Simulation summary

Calculations on bismuth oxide in Fd3̄m, No. 227 with HSE06 hybrid DFT yield a calculated least direct gap of 4.22 eV. As measured, Bi2O3 (β, tetragonal, P-421c) has a band gap of 2.58 eV.
Calculations on bismuth magnesium telluride (Bi₂MgTe₄) in R3̄m, No. 166 with HSE06+D3 yield a calculated least direct gap of 0.97 eV, a density of 7.48 g/cm³ and an energy above competing phases of 7 meV/atom.
Calculations on CaNi2O4 in P2/c with r2SCAN meta-GGA yield a calculated least direct gap of 0.41 eV.
With HSE06 hybrid DFT, we obtain for pyrochlore silver antimonate a calculated least direct gap of 2.08 eV. In experiments on it, the band gap is 2.3 eV (powder, spectroscopic ellipsometry).
Calculations on beta′-molybdenum trioxide in P2₁/c, No. 14 with r2SCAN+U yield a calculated least direct gap of 2.04 eV. As measured, MoO3 (orthorhombic alpha-MoO3, Pnma) has a smallest direct gap of 3.2 eV (nanostructure, diffuse reflectance spectroscopy).
Calculations on magnesium gallium tin arsenide (MgGa₂SnAs₄) in I4̄, No. 82 with HSE06 hybrid DFT yield a calculated least direct gap of 0.98 eV.
With HSE06 hybrid DFT, we obtain for Be5Se4S in I-4 a calculated least direct gap of 4.07 eV.
With r2SCANh, we obtain for beryllium titanium oxide (Be₂Ti₃O₈) in C2/m, No. 12 a calculated least direct gap of 2.89 eV, a density of 3.96 g/cm³ and an energy above competing phases of 184 meV/atom.
With HSE06 hybrid DFT, we obtain for rubidium cadmium indium selenide (RbCdInSe₃) in C2/c, No. 15 a calculated least direct gap of 2.32 eV.
With r2SCANh, we obtain for chalcopyrite magnesium silicon nitride a calculated least direct gap of 4.99 eV, a density of 3.18 g/cm³ and an energy above competing phases of 34 meV/atom. Experimentally, MgSiN2 (Pna21) has a smallest direct gap of 6.35 eV (film, optical transmittance) and a density of 3140 kg/m³, or 3.14 g/cm³ (ceramic, 300 K).
Calculations on barium tin telluride (Ba₃SnTe) in Pnma, No. 62 with HSE06 hybrid DFT yield a calculated least direct gap of 0.74 eV.
With HSE06 hybrid DFT, we obtain for Ga₄Si₂As₂TeSe₃ in P3m1, No. 156 a calculated least direct gap of 1.49 eV.
Calculations on Rb₄B₆Sb₁₁ in F23, No. 196 with HSE06 hybrid DFT yield a calculated least direct gap of 1.05 eV, a density of 4.02 g/cm³ and an energy above competing phases of 8 meV/atom.
Calculations on K₆LiCoTa₄O₁₂F₆ in P3̄m1, No. 164 with HSE06 hybrid DFT yield a calculated least direct gap of 4.17 eV and a calculated band gap with spin-orbit coupling of 4.16 eV.
Calculations on copper mercury titanium sulfide (Cu₂HgTiS₄) in P4̄2m, No. 111 with HSE06 hybrid DFT yield a calculated least direct gap of 2.29 eV.
Calculations on RbHf₆(CN₂)₂F₂₁ in Cm, No. 8 with r2SCANh yield a calculated least direct gap of 4.93 eV, a calculated band gap with spin-orbit coupling of 4.91 eV, a density of 5.11 g/cm³ and an energy above competing phases of 31 meV/atom.